Crystal, Space group, System, lab value, Functional, Remark, Result
PdAuCu, I4mm, -, -, r²SCAN, -, D_calc 13.90 g/cm^3; mean nearest-neighbour distance 2.608 Å; lattice constant a 2.894 Å; c lattice constant 10.47 Å; mean Cu-site bond distance (CN = 12) 2.711 Å
Co3PdN, Pm-3m, -, -, GGA-PBEsol, -, ΔE_f -0.06 eV atom⁻¹
ZrS, P4/nmm, -0.8% biaxial strain in the (110) plane, -, TM, doubtful, average electron speed at the Fermi level 4.755 10⁵ m/s
HgSc2Se2Te2, C2, +3% biaxial strain parallel to (001), -, LDA, -, calculated smallest direct gap 1.271 eV
ZnY3N, Pmmm, using the MgY3N cell parameters, -, PET-OMat-S (machine-learned potential), -, lowest ω_opt(Γ) (< 0 if imaginary) 63.01 cm⁻¹
CaZn2P2, P-3m1, -, volume = 19.31 Å³/atom (diffraction), rev-vdW-DF2, -, cell volume per atom 19.2 Å³ per atom
MoNbAl6, C2/m, -, -, r²SCAN, -, magnetic moment 0.08 μB per atom
Mg3V2O8, Cmce, +0.5% biaxial strain in the (100) plane, "unstrained Mg3V2O8 (Cmce): optical gap = 3.85 eV (fundamental absorption boundary, optical absorption)", r²SCAN, -, calculated smallest direct gap 3.714 eV
InGeS3, C2/m, -, -, HSE06+D3(BJ), -, cell volume per atom 21.8 Å³ per atom
Pt5AlGe, P4/mmm, -, -, PET-OMat-S (machine-learned potential), -, ΔE_f -0.56 eV atom⁻¹
TlCdInI5Br, P1, -, -, MACE-MPA-0 (machine-learned potential), -, polycrystalline shear modulus in the Voigt-Reuss-Hill approximation 3.94 GPa; isotropic Young's modulus in the Voigt–Reuss–Hill (VRH) scheme 10.68 GPa; largest normal-mode wavenumber at the simulation cell's Brillouin-zone center 145.7 cm⁻¹; energy relative to the composition-weighted average of TlCdInBr6 and TlCdInI6 in their P312 forms -2.427 meV/atom; Poisson's ratio ν_H in the Hill approximation 0.353; longitudinal sound velocity v_l (polycrystalline) 1.888 km/s
BaRuPb2O6, R-3, on the lattice of CaRuPb2O6, -, r²SCAN, -, magnetic moment 0.20 μB per atom
BiNbO4, Cmc21, +1.5% [010] uniaxial strain, -, GGA-PBEsol, -, E_strain 0.926 meV/atom; tension-positive uniaxial stress 1.397 GPa
CsYW2O8, P-3m1, -, -, r²SCAN, doubtful, hole effective mass (harmonic mean over directions) 3.504 m0
CaZn2In, P4/mmm, on the lattice of CaAu2In, -, vdW-DF-cx, -, DOS within ~0.2 eV of E_F 0.521 states/eV per atom; average electron speed at the Fermi level 7.705 10⁵ m/s
ScVB4, Immm, -, -, r2SCAN+SOC, -, ΔE_f -0.85 eV atom⁻¹
MgInZr8Ag2, I4/mmm, using the MgInZr8Cu2 cell parameters, -, HISS, -, DOS within ~0.4 eV of E_F 0.481 states/eV per atom
ZnSnSb2, I-42d, +1.2% biaxial strain in the (001) plane, -, LDA, -, cell volume per atom 30.4 Å³ per atom
Be4IrGa, F-43m, -, -, r²SCAN, without LO-TO splitting, highest Γ-point phonon frequency 805 cm⁻¹
LaY2HfO, P4/mmm, -, -, GGA-PBEsol, -, resistivity–mean free path product in the basal plane 15.40 10⁻¹⁶ Ω m²; c-axis resistivity–mean free path product 10.84 10⁻¹⁶ Ω m²; Poisson's ratio ν_H in the Hill approximation 0.257; longitudinal sound velocity v_l (polycrystalline) 4.335 km/s; polycrystalline transverse sound velocity 2.479 km/s; θ_D from elastic constants 290.2 K
Nb6MoW3, Amm2, -, -, rev-vdW-DF2, -, calculated bandgap 0.00 eV
MgAs2, I4122, -, -, SevenNet-0 (machine-learned potential), -, C44 6.11 GPa; Poisson's ratio ν_H in the Hill approximation 0.363
TiSe, P-6m2, using the TiS cell parameters, -, GGA-PBEsol, without LO-TO splitting, highest Γ-point phonon frequency 371 cm⁻¹
GaAl6Sb7, R3m, -, -, LDA, -, hole effective mass (harmonic mean over directions) 0.158 m0
L12 FePt3, -, "+1.6% biaxial strain in (001), no Poisson relaxation", -, PET-OMat-S (machine-learned potential), not the ground state, lowest ω_opt(Γ) (< 0 if imaginary) 94.34 cm⁻¹
Na2TlInCl4, P2/m, on the lattice of Na2TlInBr4, -, HSE06+BSE, -, E_b^exc of the direct-exciton ground state 1.091 eV; first bright exciton energy E_X 3.033 eV; real part of the complex refractive index at 589 nm with excitonic effects 2.120
In3Au6BiSb2, P1, -, -, optB88-vdW, -, calculated bandgap 0.00 eV
Ga2Al3P4As, Imm2, -1.2% biaxial strain parallel to (010), -, GGA-PBEsol, -, cell volume per atom 20.4 Å³ per atom
Ba2In3Ge, R-3m, -, -, LDA, -, C33 72.41 GPa; C44 28.97 GPa; Poisson's ratio ν_H in the Hill approximation 0.231; longitudinal sound velocity v_l (polycrystalline) 3.451 km/s; polycrystalline transverse sound velocity 2.041 km/s; θ_D from elastic constants 223.4 K
LiSrP, P-6m2, +1.2% biaxial strain in the (11-20) plane, -, HSE, -, calculated bandgap 1.35 eV
TiAgAl2, P4/mmm, -, -, LDA, -, cell volume per atom 15.4 Å³ per atom
Mg2SnS3O, Cm, sheared by +1.8% between the [001] and [010] axes, -, GGA-PBEsol, -, E_strain 0.354 meV/atom; stress in shear 0.299 GPa